TaZrWMo (P4mm) by DFT (PBEsol) → mean atomic volume 17 Å3/atom
MgCd3Zn2Se6 (P3m1) by PET-MAD-S 1.6 (machine-learned potential) → mean atomic volume 26 Å3/atom
BaAgSi2P3 (P21/m) by DFT (PBEsol) → mean atomic volume 22 Å3/atom
Cu2CdGeS2Se2 (Fmm2) by DFT-LDA → mean atomic volume 20 Å3/atom
Pb5SnS5Se (P3m1), +1.2% biaxial strain in the (0001) plane by PET-MAD-S 1.6 (machine-learned potential) → mean atomic volume 27 Å3/atom
AgHg2GaS4 (I-42m) by DFT-LDA → mean atomic volume 23 Å3/atom
PtAu2 (P-3m1) by PBEsol+SOC → mean atomic volume 16 Å3/atom
Zn3STe2 (Cmc21) by PET-OMAD-S (machine-learned potential) → mean atomic volume 25 Å3/atom
BaPdTe2 (I-4m2) by SCAN+rVV10 → mean atomic volume 30 Å3/atom
AlB2N3 (Imm2) by PET-MAD-S 1.6+D3(BJ) (machine-learned potential) → mean atomic volume 7 Å3/atom
tantalum diselenide (TaSe2) (R-3m) by rev-vdW-DF2 → mean atomic volume 23 Å3/atom [measured: TaSe2 (P63/mmc): volume 21.75 Å³/atom (diffraction)]
AlBP2 (P-4m2), -1% uniaxial strain along [110] by PET-MAD-S 1.6 (machine-learned potential) → mean atomic volume 16 Å3/atom
Al2PBi (I-42d), +3% uniaxial strain along [001] by r2SCAN meta-GGA → mean atomic volume 26 Å3/atom
Cd2ScGe (P4/mmm) by HSE06 hybrid DFT → mean atomic volume 20 Å3/atom
KPdO6Br (P312) by DFT (PBEsol) → mean atomic volume 14 Å3/atom
B2 NiMn (Pm-3m), +1.6% uniaxial strain along [110] by HSE06 hybrid DFT → mean atomic volume 13 Å3/atom [measured: unstrained NiMn (Pm-3m): volume 13.23 Å³/atom (diffraction)]
Nb5Ga (P2/m) by HISS → mean atomic volume 17 Å3/atom
K2Li4BiAs (Pmm2) by PET-OMat-S (machine-learned potential) → mean atomic volume 27 Å3/atom
PdNi2InSb (P3m1), at 10 GPa by r2SCAN meta-GGA → mean atomic volume 15 Å3/atom
SrMg2Ti2O7 (Imm2), -2% uniaxial strain along [100] by rigid-ion Morse (force field) (remark: doubtful) → mean atomic volume 11 Å3/atom
Pt2AuMg3 (P4/mmm), at 3 GPa by DFT (PBEsol) → mean atomic volume 16 Å3/atom
Au5Pt (P4/mmm) by r2SCAN meta-GGA → mean atomic volume 17 Å3/atom
WNi4 (I4/mmm) by MACE-MPA-0 (machine-learned potential) → mean atomic volume 12 Å3/atom [measured: WNi4 (I4/m): volume 11.67 Å³/atom (diffraction)]
zinc-blende mercury selenide (F-43m), +1% biaxial strain in the (110) plane by PBEsol+D3 → mean atomic volume 28 Å3/atom [measured: unstrained HgSe (F-43m): volume 28.07 Å³/atom (diffraction)]
ordered In1.5Al0.5P (Ibam) by HSE06 hybrid DFT → mean atomic volume 24 Å3/atom
IrCuAl2 (Cmme) by PET-OMat-S (machine-learned potential) → mean atomic volume 14 Å3/atom
Ta6AlSi (Pm-3) by BEEF-vdW → mean atomic volume 17 Å3/atom
Au3Cu (I4/mmm), -1.2% biaxial strain in the (100) plane by PET-OMAD-S (machine-learned potential) → mean atomic volume 16 Å3/atom [measured: unstrained Au3Cu (Pm-3m): volume 15.58 Å³/atom (diffraction)]
Ga3BP4 (R3m) by r2SCAN meta-GGA → mean atomic volume 18 Å3/atom
ZrSi3CGe3 (Pmm2) by DFT-LDA → mean atomic volume 19 Å3/atom
VNbMoP3 (R3), +1.6% biaxial strain in the (0001) plane by SOGGA → mean atomic volume 14 Å3/atom
vanadium monohydride (VH) (Cccm) by r2SCAN meta-GGA → mean atomic volume 8 Å3/atom